r2SCAN+U predicts that orthorhombic BaNiO2 (Cmcm, no. 63) has a density of 6.03 g/cm³ and an energy above competing phases of 22 meV/atom.
DFT-r2SCAN gives orthorhombic Ba4OZn (Cmcm, no. 63) a volume of 44.9 Å³/atom.
r2SCAN+rVV10 predicts that the orthorhombic CdP2Si (110) surface (Pna21, no. 33) has a surface energy of 0.86 J/m2.
DFT-r2SCAN gives Ac5Si3 (P63/mcm) a volume of 34.3 Å³/atom.
DFT-r2SCAN gives triclinic Ca2Fe2KLa2O12SbTi (P-1, no. 2) (remark: the magnetic order is undecided) a largest atomic moment of 3.86 μB, a magnetisation of 0.20 T and a lead of parallel spins over the best other order of -165 meV per magnetic atom.
r2SCAN+rVV10 gives the orthorhombic InSY3 (001) surface (Pnma, no. 62) a surface energy of 1.27 J/m2.
DFT-HSE06 gives tetragonal SiTe2 (I-42d, no. 122) a calculated least direct gap of 2.31 eV and a calculated band gap with spin-orbit coupling of 2.21 eV.
DFT-r2SCAN predicts that the trigonal Al2Cr2O9V2 (01-13) surface (P-3c1, no. 165) has a surface energy of 1.71 J/m2.
DFT-r2SCAN gives orthorhombic Ca2HfO4 (Pmc21, no. 26) a formation energy of -3.48 eV/atom.
the study of a defect (r2SCAN, against HSE06's band edges) predicts that Be on Al's site in Al3HS4 (C2) has a dopant's formation energy in mid-gap of 1.66 eV.
DFT-r2SCAN gives the (150) surface of BaAu (Cmcm) a surface energy of 0.49 J/m2.
In experiments on O2Th (Fm-3m), the volume is 14.63 Å³/atom (diffraction). r2SCAN+rVV10 gives tetragonal O2Th (P42/mnm, no. 136) a volume of 17.1 Å³/atom.
r2SCAN+rVV10 gives the hexagonal AgNaO4Sc2 (10-10) surface (P63/mmc, no. 194) a semilocal electron affinity of 2.46 eV and a semilocal ionisation energy of 5.66 eV.
DFT-r2SCAN gives tetragonal AsB (P42/mnm, no. 136) a formation energy of 0.03 eV/atom.
DFT-r2SCAN predicts that monoclinic BiC2Hf3Zn (C2/m, no. 12) has a density of 11.63 g/cm³, a cohesive energy of 6.21 eV/atom and a states at Fermi level of 0.169 per eV per atom.
r2SCAN+rVV10 gives triclinic As13Ga11HfZn (P1, no. 1) a bulk modulus of 74 GPa.
DFT-r2SCAN gives monoclinic Ba2O5Y2 (C2/m, no. 12) an elongation of the equilibrium shape of 1.07, a flatness of the equilibrium shape of 1.41, a share of the equilibrium shape on its main form of face of 28 %, a mean surface energy of the equilibrium shape of 0.74 J/m², a formation energy of a 5 nm particle of -3.238 eV per atom and a sphericity of the equilibrium shape of 0.89.
DFT-r2SCAN predicts that tetragonal CoGa5Nb (P4/mmm, no. 123) has a density of 7.84 g/cm³, a cohesive energy of 3.83 eV/atom and a states at Fermi level of 0.416 per eV per atom.
r2SCAN+rVV10 gives monoclinic K3Po3Si (C2/c, no. 15) a shear modulus of 9 GPa and a Young's modulus of 23 GPa.
DFT-r2SCAN predicts that the monoclinic Ge7O16Po (110) surface (P2, no. 3) has a surface energy of 0.70 J/m2.
DFT-r2SCAN predicts that rhombohedral AgCs3La4Te8 (R3m, no. 160) has a density of 4.92 g/cm³, an energy above competing phases of 24 meV/atom and a cohesive energy of 4.04 eV/atom.
r2SCAN+rVV10 gives monoclinic ordered Mg0.5HgZn0.5Ga3As3Se2 (Pm, no. 6) a calculated band gap of 0.78 eV.
r2SCAN+rVV10 gives rhombohedral Sm(HCO2)3 (R3m, no. 160) (remark: 4f moments left out) a net magnetic moment of 0.00 μB/atom.
DFT-r2SCAN gives tetragonal AlRe5V3W (P4mm, no. 99) a bulk modulus of 291 GPa.
r2SCANh predicts that cubic ordered LaGa0.125Al0.875O3 (Pm-3m, no. 221) has a formation energy of -3.56 eV/atom.
r2SCAN+rVV10 predicts that monoclinic CdHfO8Rb4Y2 (C2/m, no. 12) has a formation energy of -2.68 eV/atom.
DFT-HSE06 predicts that triclinic Ga8O28OsTi7 (P1, no. 1) has a volume of 12.6 Å³/atom.
r2SCAN+rVV10 predicts that monoclinic Ba5BiO7 (C2/m, no. 12) has a density of 6.29 g/cm³, an energy above competing phases of 45 meV/atom and a cohesive energy of 5.09 eV/atom.
DFT-r2SCAN predicts that monoclinic Ca2O6ScTa (P21/c, no. 14) has a volume of 12.2 Å³/atom.
DFT-HSE06 predicts that Be2GaPN4 (Pnma) has a complexity factor of the electrons in HSE06 of 1.1, an electron mass in HSE06, in the lightest direction of 0.29 mₑ, an electron mass in HSE06, in the heaviest direction of 0.72 mₑ, a least vertical distance from the electrons' band to the next, near its edge, in HSE06 of 0.32 eV, an assured complexity factor of the electrons in HSE06 of 1.1 and an assured density-of-states mass of the electrons in HSE06 of 0.44 mₑ.
DFT-r2SCAN predicts that cubic ordered Ga0.5Al0.5F3 (Fm-3m, no. 225) has a shear modulus of 72 GPa and a Young's modulus of 183 GPa.
DFT-r2SCAN gives orthorhombic KO3Re (Cmmm, no. 65) a shear modulus of 68 GPa and a Young's modulus of 174 GPa.